Simulation summary

According to LDA, TiMnRuSn (space group F-43m) (remark: doubtful: it includes the strain energy of another functional's geometry) has a formation energy from the elements of -0.34 eV/atom.
According to r2SCAN+rVV10, cotunnite-type F₂Mn(001) (space group Pnma, No. 62) (thickness t = 13.7 Å) (remark: not the ground state) has a net magnetic moment μ of 1.67 μB per atom.
According to optB88-vdW, MgCoPd6 (space group P4/mmm) has a DOS within ~0.4 eV of E_F of 1.102 states/eV per atom, a spin polarization P close to the Fermi level of -35.45 % and a highest spin magnetic moment among all atomic sites of 1.947 μB.
At the LDA level, vanadium on the tin site in a sheet of Hf₂Se₆Sn (1/4 substitution) shows a total magnetic moment per cell of 1.026 μB and a highest spin magnetic moment among all atomic sites of 1.118 μB.
According to r2SCAN+rVV10+SOC, F₆InTiTl (space group Cm, No. 8) (remark: doubtful: it includes the strain energy of another functional's geometry) has a formation energy from the elements of -2.93 eV/atom.
At the HSE06 level, scheelite LaNbO₄(101) (thickness t = 4.9 Å) shows a calculated direct band gap of 5.777 eV. As measured, bulk LaNbO4 (monoclinic fergusonite, C2/c) has a band gap of 4.35 eV (powder, UV-vis diffuse reflectance).
At the AM05 level, IK (space group Fm3̄m, No. 225) shows a v_L (polycrystal) of 2.432 km s⁻¹, a v_t (polycrystal) of 1.373 km s⁻¹ and a Debye temperature derived from elastic moduli of 127.3 K. In the lab, it shows a longitudinal speed of sound of 2.62 km/s (at 298 K), a transverse speed of sound of 1.375 km/s (rock salt, single crystal, 300 K, Hill average of single-crystal constants, ultrasonic pulse) and a Debye temperature of 132 K (limit as T approaches 0 K).
At the PBEsol+DMFT level, the (100) surface of Zr2PtNi2 (space group P4/mbm) (3.4 Å film) shows a calculated bandgap energy of 0.00 eV.
According to HSE06, neutral V_Se (next to 2 Al and 1 Ga) in a sheet of AlGaSe₃ (calculated in a cell of 60 atoms) has a calculated widest band gap in the vicinity of the Fermi level of 2.188 eV and a calculated HOMO-LUMO energy gap ΔE_HL of 2.188 eV.
At the PBEsol level, Rh₅Sc₄Zr(110) (space group P4/mmm, No. 123) (thickness t = 9.1 Å) (remark: doubtful) shows a DOS within ~0.2 eV of E_F of 0.619 states/eV per atom.
At the r²SCAN level, Ga_C (next to 3 C) in C₃GeSi (space group Imm2, No. 44) (1/30 substitution) shows a DOS within ~0.4 eV of E_F of 0.082 states/eV per atom.
At the DD-r2SCANH level, HfMg₂N₄Ti (space group P2/m, No. 10) shows a calculated widest band gap in the vicinity of the Fermi level of 1.549 eV and a calculated HOMO-LUMO energy gap ΔE_HL of 1.549 eV.
At the optB88-vdW level, a sheet of Ti2PdS6 (space group P-1) (3 layers) shows an electron affinity χ of 5.34 eV.
At the r²SCAN level, Mg_Zn (site 3 of 3) in YZn₁₂ (space group C2/m, No. 12) (1/24 substitution) shows a DOS within ~0.4 eV of E_F of 0.212 states/eV per atom.
According to r²SCAN, Cl_O (next to 1 Mg and 3 Mo) in MgMo₂O₅ (space group Cmcm, No. 63) (1/30 substitution) (remark: doubtful: the cells may differ in a second way, such as a distortion that only some of them made, so their differences needn't come from the stated change) has a DOS within ~0.4 eV of E_F of 0.316 states/eV per atom.
At the r²SCAN level, neutral V_Pt in FeMn₂Ni₇Pt₂ (space group Cmmm, No. 65) (24-atom cell, chemical potentials of the pure elements) shows an energy of formation of 2.79 eV.